First-principles data

DFT (PBEsol) gives Au1 In1 Pd1 [No. 216] (remark: without LO-TO splitting) a highest zone-center phonon frequency of 162 cm⁻¹.
DFT (PBEsol) predicts that Be2 N2 Sr1 [No. 140] has a mean electron effective mass of 0.40 electron masses.
PET-OMAD-S (machine-learned potential) gives CuAu-ordered Ga2PAs [P-4m2] (-1% biaxial strain in the (001) plane) an energy relative to the unstrained cell of 1.481 meV/atom and a mean in-plane stress, positive in tension of -1.123 GPa.
PBEsol on HSE06 bands+SOC predicts that Al1 As2 B1 [No. 115] has an electron mobility at 300 K (mean over directions) of 196.0 cm²/(V s), an electron mobility at 300 K (in the basal plane) of 167.0 cm²/(V s), an electron mobility at 300 K (along c) of 254.1 cm²/(V s), a hole mobility at 300 K (mean over directions) of 827.5 cm²/(V s) and a hole mobility at 300 K (in the basal plane) of 861.4 cm²/(V s).
DFT (PBEsol) predicts that GaAl2P2Sb [Cm] (remark: doubtful) has a hole mass (harmonic mean over directions) of 0.386 m_e.
DFT (PBEsol) gives zinc-blende BeTe (biaxial ε_∥ = +1.5%, (001) plane) (remark: without LO-TO splitting) a highest zone-center phonon frequency of 461 cm⁻¹. When BeTe (F-43m) is measured, the highest zone-centre phonon is 461 cm⁻¹ (film, Raman scattering).
Stillinger-Weber (force field) predicts that zinc-blende CdS [No. 216] has an energy relative to the wurtzite structure of 0.00 meV/atom.
DFT (LDA) predicts that Au1 Ge1 Li1 [No. 194] has a volume of 15.9 Å³ per atom.